Compound, Symmetry, Case, measured, Method, Volume per atom [Å³/atom]
NiAs-type PtSn, -, under an applied pressure of 2 GPa, PtSn (P63/mmc) at ambient pressure: volume 19.78 Å³/atom (diffraction), optB88-vdW, 21.1
zinc aluminate spinel, -, under an applied pressure of 6 GPa, ZnAl2O4 (Fd-3m) at ambient pressure: volume 9.46 Å³/atom (diffraction), PET-OMat-S (machine-learned potential), 9.5
PtCuAl2, P4/mmm, -, -, GGA-PBE, 14.1
MgZnSSe, Pmm2, +0.8% biaxial strain in the (010) plane, -, GGA-PBEsol, 22.6